Calculated properties

formula; symmetry; system; theory; remark; result; experimental value
MgCd2F6; P-31m; -; DFT-r2SCAN; -; V/N 13.1 Å^3/atom; -
CsGeAs; P3m1; -; PET-OMat-S (machine-learned potential); -; ΔHf -0.26 eV per atom; -
Hg₂Mg₄Te₅S; P1; -; DFT-HSE06; -; average bond length from S to its 4 closest atoms 2.560 Å; -
WMoRu2; Pmmm; on the lattice of WMoPt2; PET-OMAD-S (machine-learned potential); without LO-TO splitting; highest phonon wavenumber at q = 0 (without LO–TO splitting) 201 cm-1; -
In₄S₄TeSe; C2/m; -; HISS+SOC; -; V/N 25.5 Å^3/atom; -
NaCaAsO4; I-4; -; DFT-PBEsol; -; compression modulus 35 GPa; -
Mo₃S₂Se₂Te₂; P3m1; -; rVV10; -; ΔHf -0.36 eV per atom; -
MoRuCu; I4mm; -; r2SCAN-L; -; calculated VBM–CBM gap 0.00 eV; -
Bi₃ScAs₄O₁₆; P2; -; DFT-PBEsol; -; V/N 12.4 Å^3/atom; -
Cs₂H₂FCl₃; Fmm2; -; DFT (LDA); -; V/N 24.8 Å^3/atom; -
Ag₃Pt₂; Immm; -; DFT-r2SCAN; -; ΔHf 0.01 eV per atom; -
BiAuKRb; Ama2; -; DD-r2SCANH; -; calculated VBM–CBM gap 1.75 eV; -
lead(IV) sulfide; Fd-3m; lattice parameters set to SnS₂ values; DFT-HSE06; -; lowest zone-centre optic mode frequency (negative when imaginary) 27.56 cm-1; -
Mg5CdZn4Sn2; I4/mmm; -; HISS; -; V/N 19.9 Å^3/atom; -
hexagonal delafossite CuScO₂; -; -; DFT-PBEsol; -; "κl,avg (300 K) 16.79 W/m·K; κph(300 K) perpendicular to the c axis 14.80 W/m·K; κph ∥ c at room temperature 20.75 W/m·K; mean phonon thermal conductivity κph at room temperature, excluding phonon-isotope scattering 17.06 W/m·K"; -
InGaS2; R3m; +1% uniaxial strain along [0001], other dimensions held; HSE12; -; calculated minimum direct energy gap 2.372 eV; -
aluminum telluride; Imm2; -; DFT-r2SCAN; -; compression modulus 26 GPa; -
KRbAs₂F₈; C2; -; DFT-r2SCAN; -; compression modulus 19 GPa; -
PbZn4S4Te; R3m; -; DFT-HSE06; doubtful; calculated VBM–CBM gap 0.20 eV; -
hcp Co; P63/mmc; +1.5% shear strain between [1-100] and [0001]; DFT-PBEsol; -; lowest zone-centre optic mode frequency (negative when imaginary) 161.8 cm-1; -
RuLa₂Ba; R3m; -; DFT (LDA); -; ΔHf -0.10 eV per atom; -
ZnTe; P6422; -2.4% uniaxial strain along [1-100], other dimensions held; DFT-r2SCAN; -; "avg. NN distance rNN 2.664 Å; shortest center-to-vertex distance in the Zn coordination polyhedron 2.662 Å; distance from Zn to its farthest first-shell neighbor 2.681 Å"; -
NbTaMo4; Cmmm; -; DFT-r2SCAN; -; "a-axis lattice constant 4.510 Å; lattice parameter b 9.634 Å; lattice constant c 4.511 Å; ρ 11.14 g/cm3; avg. NN distance rNN 2.746 Å; shortest center-to-vertex distance in the Mo coordination polyhedron 2.722 Å"; -
L12 Rh₃Ta; -; -1.2% [001] uniaxial strain; DFT (LDA); -; "density of electronic states g(E) within roughly 0.2 eV on either side of the Fermi level 0.508 states/eV per atom; mean magnitude of the group velocity on the Fermi surface 5.538 10⁵ m/s; elastic strain energy 2.347 meV per atom; axial stress under uniaxial loading (tensile positive) -4.349 GPa"; -
FeSi-type rhenium monosilicide; -; -; DFT (LDA); -; lowest zone-centre optic mode frequency (negative when imaginary) 129.6 cm-1; -
1T-hafnium diselenide; -; -; DFT (LDA); -; calculated minimum direct energy gap 1.317 eV; smallest direct gap = 2.02 eV (1T, reflectivity)
Ca2PbSe3; P-3m1; -; DFT-HSE06; -; CBM effective mass 0.25 m₀; -
indium arsenate; Cmmm; -; DFT-r2SCAN; -; V/N 11.0 Å^3/atom; -
K₃CsS₂; P-4m2; -; MACE-MPA-0 (machine-learned potential); -; compression modulus 17 GPa; -
tungsten diarsenide; C2/m; -; r2SCAN+SOC; -; density of electronic states g(E) within roughly 0.2 eV on either side of the Fermi level 0.343 states/eV per atom; -
Rh₃AsP; I2₁2₁2₁; -; DFT-PBEsol; -; V/N 14.4 Å^3/atom; -
In2Al; I4/mcm; -; r2SCAN+D3(BJ)-ATM; -; V/N 23.0 Å^3/atom; -